We ran PET-OMat-S (machine-learned potential) on intermetallic Zr3ScPt4Pd8 in I4/mmm and found that its cell volume per atom is 16.3 A^3/atom. We ran LDA on Al in Im-3m (at 5 GPa) and found that its cell volume per atom is 15.4 A^3/atom. When Al (Fm-3m) at ambient pressure is measured, the volume is 16.41 Å³/atom (diffraction). When intermetallic Ti5Ta4Co in P4/mmm is calculated with EAM (force field) (remark: doubtful: it relaxed to a cell whose proportions differ from the given one's by over 8%), the cell volume per atom is 17.2 A^3/atom. When ordered Ga0.2Al0.8As0.8Sb0.2 in I-4m2 is calculated with vdW-DF3-opt1, the cell volume per atom is 24.2 A^3/atom. When SnGe5Se5Te in P2/m (P = 3 GPa) is calculated with PBEsol, the cell volume per atom is 22.0 A^3/atom. When the uranium nickel silicide UNi2Si2 in P4/nmm is calculated with MACE-MPA-0 (machine-learned potential) (remark: not the ground state), the cell volume per atom is 14.9 A^3/atom. As measured, UNi2Si2 (I4/mmm) has a volume of 15.01 Å³/atom (diffraction). We ran r2SCAN on In2Ga5P6Sb in R3m (+1.5% biaxial strain in the (0001) plane) and found that its cell volume per atom is 23.5 A^3/atom. When Mg2Be3SSe4 in R3m is calculated with PBEsol, the cell volume per atom is 19.7 A^3/atom. We ran SG4 on Hf2Co in I4/mcm and found that its cell volume per atom is 17.4 A^3/atom. When the strontium zirconium oxide Sr2Zr3O8 in C2/m is calculated with SevenNet-0+D3(BJ) (machine-learned potential), the cell volume per atom is 15.5 A^3/atom. When VMo2Si3C6 in P3m1 is calculated with r2SCAN, the cell volume per atom is 11.3 A^3/atom. When intermetallic La3Cu in Cmcm is calculated with PBEsol, the cell volume per atom is 28.5 A^3/atom.